Simulation summary

| Formula | Space group | Case | experimental value | Theory | Remark | Highest zone-center phonon frequency [cm⁻¹] |
|---|---|---|---|---|---|---|
| Ga2O3 | No. 148 | under 6 GPa | Ga2O3 (beta, monoclinic, C2/m) at ambient pressure: highest zone-centre phonon 767.3 cm⁻¹ (293 K, polarized micro-Raman) | r2SCAN | without LO-TO splitting | 721 |